We ran AM05 on rhombohedral TiSiC₂ (R3m) and found that its V/N is 11.6 Å³/atom.

We ran LAK on anti-CdI2-type Ti₂O (at p = 2 GPa) and found that its V/N is 12.4 Å³/atom.

Experimentally, unstrained Cu2SnS3 (Cc) has a volume of 20.06 Å³/atom (293 K, diffraction). We ran r²SCAN on monoclinic Cu₂SnS₃ (Cc) (+2.4% (001) biaxial strain) and found that its V/N is 20.6 Å³/atom.

Measurements on NaBF4 (Cmcm) find a volume of 12.11 Å³/atom (diffraction). When ferruccite (NaBF4) (Cmcm) is calculated with PET-OMat-S (machine-learned potential), the V/N is 12.6 Å³/atom.

We ran rev-vdW-DF2 on SnWTe4 (P2/m) and found that its V/N is 29.2 Å³/atom.

When hexagonal NaMg₁₄V (P-6m2) (+0.8% (0001) biaxial strain) is calculated with MACE-MPA-0 (machine-learned potential), the V/N is 23.1 Å³/atom.

We ran GGA-PBE on orthorhombic LuGaPAs (Pmm2) (+1.6% (010) biaxial strain) and found that its V/N is 27.3 Å³/atom.

In experiments on ZnTe (F-43m), the volume is 28.22 Å³/atom (diffraction). When rock-salt ZnTe (Fm-3m) is calculated with GGA-PBE, the V/N is 24.0 Å³/atom.

Experimentally, Na3Sb (P63/mmc) has a volume of 29.48 Å³/atom (diffraction). When hexagonal Na3Sb (P63/mmc) is calculated with DFT-LDA, the V/N is 27.2 Å³/atom.

In the lab, Ru (P63/mmc) shows a volume of 13.57 Å³/atom (diffraction). We ran GGA-PBE on face-centered cubic Ru and found that its V/N is 13.9 Å³/atom.

When cubic Ba₂CrReO₆ (Fm-3m) is calculated with MACE-MPA-0 (machine-learned potential), the V/N is 13.5 Å³/atom.

When trigonal Cs₂In₂Mn₂O₇ (P-31m) is calculated with PBE+U, the V/N is 15.6 Å³/atom.

We ran GGA-PBE on Pb2HfNbO6 (P4mm) (at 10 GPa) and found that its V/N is 13.3 Å³/atom.

When Zr₂TlC MAX phase is calculated with GGA-PBEsol, the V/N is 18.1 Å³/atom.

When Pb2MoWO8 (I-4) (-3% uniaxial strain along [110]) is calculated with GGA-PBE, the V/N is 15.6 Å³/atom.

In the lab, GeHfO4 (I41/a) shows a volume of 10.34 Å³/atom (diffraction). When hexagonal GeHfO₄ (P-6m2) is calculated with GGA-PBEsol (remark: doubtful), the V/N is 25.7 Å³/atom.